First-principles data

* ZrIr<sub>2</sub>Zn in P4/mmm, no. 123, +1.5% biaxial strain in the (110) plane, other dimensions held: PET-OMat-S (machine-learned potential) (remark: without LO-TO splitting) maximum zone-center phonon frequency (no LO-TO splitting) 198 1/cm
* K<sub>5</sub>Li<sub>3</sub>O<sub>4</sub> in P-43m, no. 215: r2SCAN mean atomic volume 18 Å³ per atom
* half-Heusler MgPtSn: r2SCAN lowest optical phonon frequency at Γ (imaginary shown as negative) 144.0 1/cm
* HfSe2Br2 in P-1: PET-OMAD-S+D3(BJ) (machine-learned potential) VRH shear modulus G 19.19 GPa, Young's modulus (Voigt–Reuss–Hill average) 47.66 GPa, highest zone-center phonon frequency of the computed cell 310.2 1/cm, Voigt-Reuss-Hill Poisson ratio ν<sub>VRH</sub> 0.242
* NiSn in P63/mmc, +0.75% uniaxial strain along [0001]: OFR2 mean atomic volume 17 Å³ per atom; vs measured: unstrained NiSn (P63/mmc): volume = 18.18 Å³/atom (diffraction)
* Li<sub>2</sub>MgPbSe<sub>3</sub>S in P1, no. 1: N12 mean atomic volume 25 Å³ per atom
* Sr<sub>2</sub>Ag<sub>3</sub>AuAl<sub>6</sub> in P-6m2, no. 187: PET-OMAD-S (machine-learned potential) transverse acoustic velocity v<sub>T</sub> in polycrystalline form 2.676 km/s, Debye temperature (elastic) 328.1 K
* Li2Ba2ZrSe3S2 in C2/m: PBEsol transverse acoustic velocity v<sub>T</sub> in polycrystalline form 2.255 km/s, Debye temperature (elastic) 257.7 K
* NbMoSSe<sub>3</sub> in P3m1, no. 156: PBEsol (remark: doubtful: it includes the strain energy of another functional's geometry) formation energy from the elements -0.8 eV per atom
* CdI2-type HfS<sub>2</sub>, +4.5% shear strain between [1-100] and [11-20]: r2SCAN+D3(BJ) (remark: without LO-TO splitting) maximum zone-center phonon frequency (no LO-TO splitting) 337 1/cm; vs measured: unstrained HfS2 (1T, P-3m1): highest zone-centre phonon = 337.4 cm⁻¹ (single crystal, 300 K, Raman scattering)
* TaNiSi in F-43m, no. 216, -1% biaxial strain in the (001) plane: HISS lowest optical phonon frequency at Γ (imaginary shown as negative) 246.4 1/cm
* SnGeSe<sub>4</sub> in C2, no. 5: MACE-MPA-0 (machine-learned potential) mean atomic volume 31 Å³ per atom